## CaCuAl (P-62m)
r2SCAN results
unscreened Drude plasma frequency ħω_p: 4.97 eV
lowest principal unscreened plasma frequency: 4.82 eV
lowest plasmon frequency: 12.66 eV
localized surface plasmon resonance quality factor −ε1/ε2 at 633 nm: 0.32
fraction of incident sunlight absorbed by an opaque specimen: 35 %
VLT (10 nm film): 30 %

## La₂NiPtSi₄ (lanthanum nickel platinum silicide) (Amm2)
r2SCAN results
DOS at EF with SOC: 0.49 per eV per atom
cohesive energy with SOC: 5.38 eV atom⁻¹

## intermetallic InGa₈ (I4/mmm)
r2SCAN results
mean atoms-in-molecules (AIM) basin volume for In: 21.1 Å3
mean atoms-in-molecules (AIM) basin volume for Ga: 18.5 Å3

## CoRh (P4/mmm)
r2SCAN results
formation energy per atom: 0.0 eV atom⁻¹

## TlF (thallium fluoride) (Pbcm)
r2SCAN+rVV10 results
average Bader charge of Tl: 0.79 e
average Bader charge of F: -0.79 e

## trirutile V₂WO₆
HSE06 results
theoretical band gap Eg: 2.2 eV

## Ca₂Au₃Zn₄Ge (calcium gold zinc germanide) (P4̄m2)
r2SCAN results
product of resistivity and electron mean free path along the least favourable axis: 48.7 ×10⁻¹⁶ Ω m²

## intermetallic ScZr₂Ru₄Ga (R3̄m)
r2SCAN results
optical absorption per unit volume of a small spherical particle in water between 400 and 700 nm: 9.1 μm²/μm³
optical absorption per unit volume of a small spherical particle in water between 700 and 1350 nm: 6.5 μm²/μm³

## Y2Ru5Zn5 (Pmmm)
r2SCAN results
NN Ru–Ru separation: 2.51 Å
first-neighbor distance r(Ru–Zn): 2.55 Å
NN Zn–Zn separation: 2.60 Å
first-neighbor distance r(Y–Zn): 3.01 Å

## ZrSb₄O₁₂ (I4/mmm)
r2SCAN results
V/N: 13 Å^3/atom

## NiRhAs₆ (nickel rhodium arsenide) (C2/m)
r2SCAN results
single-crystal elastic constant C11: 202 GPa
single-crystal elastic constant C12: 61.2 GPa
single-crystal elastic constant C13: 75.2 GPa
single-crystal elastic constant C22: 214 GPa
single-crystal elastic constant C23: 67.2 GPa
single-crystal elastic constant C33: 203 GPa

## Ag₂Te₂Se (C2/m)
r2SCAN+rVV10 results
single-crystal elastic constant C44: 7.8 GPa
single-crystal elastic constant C55: 7.7 GPa
single-crystal elastic constant C66: 4.4 GPa
single-crystal elastic constant C15: 1.7 GPa
single-crystal elastic constant C25: -2.4 GPa
single-crystal elastic constant C35: -1.2 GPa

## intermetallic LaNiCuGa (R3m)
r2SCAN results
La 5d orbital occupancy per atom: 2.2
La 5d-band center vs. EF (occupied states): -2.27 eV
La 4f orbital occupancy per atom: 0.2
La 4f-band center vs. EF (occupied states): -1.79 eV
Ni 3d orbital occupancy per atom: 8.9
Ni 3d-band center vs. EF (occupied states): -1.84 eV

## Pb₂Pd(SeO₃)₂Cl₂ (P2₁/c)
HSE06 results
theoretical min. direct gap: 3.26 eV
theoretical Eg^SOC: 2.96 eV
theoretical spin-orbit-corrected direct band-gap energy: 3.21 eV
observed: band gap 1.96 eV (powder, diffuse reflectance absorption edge)

## Li₄ZnRuO₆ (lithium zinc ruthenium oxide) (C2)
r2SCAN results
net magnetic moment μ: 0.0 μB/atom

## C₁₆H₁₁AgF₂N₃O₂P (P1̄)
r2SCAN+rVV10 results
energy above hull (E_hull): 346 meV per atom
cohesive energy: 5.15 eV atom⁻¹
calculated density: 1.90 g/cm^3

## LaPt2Ga3 (Cmcm)
r2SCAN results
optical absorption per unit volume of a small spherical particle in water between 400 and 700 nm: 16 μm²/μm³
optical absorption per unit volume of a small spherical particle in water between 700 and 1350 nm: 4.7 μm²/μm³

## Rb2ScNpTe4 (P2/m)
r2SCAN+rVV10 results
neptunium 5f band centre (filled states only, valence band top at zero): -0.77 eV
Te 5s orbital occupancy per atom: 1.7
tellurium 5s band centre (filled states only, valence band top at zero): -10.79 eV
Te 5p orbital occupancy per atom: 4.8
tellurium 5p band centre (filled states only, valence band top at zero): -2.44 eV

## C4H6AuClN2 (P-1)
r2SCAN+rVV10 results
first-neighbor distance r(C–H): 1.08 Å
first-neighbor distance r(C–N): 1.33 Å
first-neighbor distance r(Au–N): 2.00 Å
first-neighbor distance r(Au–Cl): 2.28 Å

## Tl₄YAc₃Te₈ (thallium yttrium actinium telluride) (R3̄m)
r2SCAN+rVV10 results
average Bader charge of Tl: 0.49 e
average Bader charge of Y: 1.88 e
average Bader charge of Ac: 1.89 e
average Bader charge of Te: -1.19 e

## Bi2O2S (C2/c)
r2SCAN results
theoretical min. direct gap: 1.80 eV
theoretical Eg^SOC: 1.40 eV

## C6H4Cl2CuN2S (P21/m)
r2SCAN+rVV10 results
energy above hull (E_hull): 264 meV per atom
cohesive energy: 4.79 eV atom⁻¹
calculated density: 2.29 g/cm^3

## InZrS2 (P-3m1)
r2SCAN results
ε″ (interband, 0.5 eV): 19
ε″ (interband, 0.75 eV): 16
ε″ (interband, 1 eV): 11
ε″ (interband, 1.25 eV): 8.4
ε″ (interband, 1.5 eV): 9.4
ε″ (interband, 2 eV): 2.0

## La₂ZnPtO₆ (lanthanum zinc platinum oxide) (R3̄)
r2SCAN results
formation energy per atom: -2.4 eV atom⁻¹